Calculated properties

HgMnTe2 [Pmmm] by HSE03 → calculated Eg 0.00 eV
Sn2S3Te [P3m1], (0001)-plane biaxial strain: -2.4% by PBE+D3(BJ) → calculated Eg 0.00 eV
In4TeSeS2, sheet, +2% uniaxial strain in its plane, at right angles to a shortest lattice vector by PBEsol → calculated Eg 1.29 eV
Cr4CN3 [Pm-3m] by PBEsol (remark: not the ground state) → calculated Eg 0.00 eV
wurtzite GaSb [P63mc] by rSCAN → calculated Eg 0.42 eV; vs experimental value: GaSb (P63mc): band gap 0.84 eV (nanostructure, monochromated valence EELS onset)
LiICl2 [R-3m] by PBE → calculated Eg 1.45 eV
Na2PtO3 [Fddd], (001)-plane biaxial strain: -2% by PBE → calculated Eg 1.47 eV
SnSi5C6 [C2], 5 GPa by HSE06@PBE → calculated Eg 2.29 eV
CuAlSi2O6 [C2/c] by HSE06 → calculated Eg 4.31 eV
BaTiSi3O9 [P-6c2], +0.5% biaxial strain in the (10-10) plane by r2SCANh → calculated Eg 4.64 eV
AlN [P63/mmc] by LDA → calculated Eg 1.90 eV; vs experimental value: AlN (P63mc): band gap 6.28 eV
TaNb2AsP2 [Cm], uniaxial [100] strain of +1% by PBE → calculated Eg 0.00 eV